crystal & symmetry & method & remark & heat of formation [eV/atom] & observed \\
\hline
TaW intermetallic & Cmmm, No. 65 & PBE+SOC & - & -0.06 & - \\
beryllium mercury zinc sulfide BeHg$_3$Zn$_2$S$_6$ & Cm, No. 8 & PET-MAD-S 1.6+D3(BJ) (machine-learned potential) & - & -0.63 & - \\
cadmium zinc tin oxide CdZnSn$_4$O$_{10}$ & Amm2, No. 38 & DFT-r2SCAN & - & -1.71 & - \\
MgCu5O6 & Cm & MACE-MPA-0 (machine-learned potential) & - & -0.91 & - \\
indium gallium aluminum antimonide In$_2$GaAl$_2$Sb$_5$ & Imm2, No. 44 & PET-OMat-S (machine-learned potential) & - & -0.12 & - \\
Fe$_5$Pt$_2$Ni$_3$ intermetallic & P4/mmm, No. 123 & PET-OMat-S (machine-learned potential) & - & -0.10 & - \\
lead tin arsenide PbSnAs$_2$ & R3m, No. 160 & PET-OMat-S (machine-learned potential) & doubtful: it includes the strain energy of another functional's geometry & 0.02 & - \\
platinum palladium nickel silicide PtPd$_2$Ni$_3$Si$_3$ & Pm, No. 6 & DFT-PBE & - & -0.56 & - \\
Ag$_2$Mg$_2$CO & R3m, No. 160 & DFT-PBEsol & - & -0.03 & - \\
Sn$_8$Se$_7$Te & C2/m, No. 12 & PET-OMAD-S (machine-learned potential) & - & -0.42 & - \\
Sn$_5$SSe$_4$ & Immm, No. 71 & DFT-PBEsol & - & -0.44 & - \\
HfTiSi$_4$N$_8$ & Pm, No. 6 & r2SCAN+rVV10 & doubtful: it includes the strain energy of another functional's geometry & -1.32 & - \\
sodium titanium tungsten oxide Na$_2$TiWO$_6$ & P4/mmm, No. 123 & DFT (LDA) & doubtful: it includes the strain energy of another functional's geometry & -2.67 & - \\
lanthanum lead tantalum oxide LaPb$_2$TaO$_6$ & Pmm2, No. 25 & DFT-r2SCAN & doubtful: it includes the strain energy of another functional's geometry & -2.49 & - \\
MoReC$_2$Se$_2$ & P2/m, No. 10 & SevenNet-l3i5 (machine-learned potential) & - & 0.54 & - \\
Al$_3$P$_2$As & Pmn2$_1$, No. 31 & DFT-PBE & - & -0.58 & - \\
CsCNTe & Pnma, No. 62 & RPBE & doubtful: it includes the strain energy of another functional's geometry & -0.23 & - \\
AlGa3N4 & Imm2 & DFT-r2SCAN & doubtful: it includes the strain energy of another functional's geometry & -0.47 & - \\
beryllium cadmium zinc oxide BeCd$_4$Zn$_3$O$_8$ & Pm, No. 6 & MACE-MPA-0+D3(BJ) (machine-learned potential) & - & -1.44 & - \\
NiRu intermetallic & P4/mmm, No. 123 & DFT-PBE & - & 0.15 & - \\
indium tantalum selenide InTaSe$_4$ & Cmmm, No. 65 & DFT-PBE & - & -0.45 & - \\
scandium yttrium nitride Sc$_5$YN$_6$ & C2/m, No. 12 & DFT-PBE & - & -1.85 & - \\
Li$_2$ZrTeO$_6$ & R3, No. 146 & DFT-PBE & doubtful: it includes the strain energy of another functional's geometry & -1.98 & - \\
B2 HfRu & - & RPBE & - & -0.76 & formation enthalpy -183.6 kJ/mol (calorimetry) \\